Simulation summary

HSE06 run on CdSc2O4 (R3m, #160) finished: theoretical E_g^dir = 3.733 eV
rVV10 run on Mo3SnS5Te3 (P3m1, #156) (remark: without LO-TO splitting) finished: highest optical phonon frequency at Γ = 401 cm^-1
PET-OMat-S (machine-learned potential) run on Zr2HfSc (P4/mmm, #123) finished: isotropic shear modulus μ (Hill approximation) = 33.37 GPa, Hill-averaged Young's modulus = 87.49 GPa, elastic stiffness constant C11 = 110.5 GPa, elastic stiffness constant C12 = 58.88 GPa, elastic stiffness constant C13 = 62.35 GPa, elastic stiffness constant C33 = 106.3 GPa
r2SCAN run on Ti3Mo2Zn (Cmmm) finished: formation enthalpy = -0.17 eV per atom
PBEsol+DMFT run on Zn3Ti2Hf (P-3m1, #164) finished: long-time d-shell moment in the paramagnet (maximum over sites) = 0.216 μ_B, maximum instantaneous local moment of a d shell = 1.736 μ_B, m*/m_band = 1.234
r2SCANh run on Zn5S3SeTe (R3m, #160) finished: theoretical energy gap = 1.31 eV
HSE06 run on CuAuCa (Imm2, #44) finished: formation enthalpy = -0.46 eV per atom
HISS run on W2ZrS2Se4 (C2, #5) finished: theoretical energy gap = 0.00 eV
PBEsol run on Mg4GeTe3S2 (Cm) finished: electron band mass = 0.32 m₀
PBEsol run on WVC (P31m, #157) finished: bulk resistivity at room temperature = 32.4 uOhm cm
r2SCAN+D3(BJ) run on HfSc2N2 (R-3m, #166) (remark: without LO-TO splitting) finished: highest optical phonon frequency at Γ = 520 cm^-1
r2SCAN run on BiRb2CsF6 (R3, #146), +0.5% equibiaxial strain in (0001) finished: cell volume per atom = 23.4 Å^3/atom
r2SCAN run on Nb3W2 (I4/mmm) finished: average DOS within approximately ±0.2 eV of the Fermi level = 0.815 states/eV per atom
PBEsol run on GaPdCr4S8 (F-43m, #216) finished: total magnetic moment per atom = 0.78 Bohr magnetons per atom
r2SCAN run on NbO-type tungsten mononitride, -1% equibiaxial strain in (001) finished: cell volume per atom = 11.3 Å^3/atom; vs measured: unstrained WN (P-6m2): volume 10.23 Å³/atom (diffraction)
PBEsol run on Ni2AlRu3 (P3m1, #156) finished: elastic stiffness constant C33 = 450.6 GPa, elastic stiffness constant C44 = 106.5 GPa, Poisson's ratio ν_H in the Hill approximation = 0.286, v_L (polycrystal) = 6.519 km s⁻¹, shear sound speed (polycrystalline) = 3.570 km s⁻¹, Debye temperature from elastic wave velocities = 510.1 K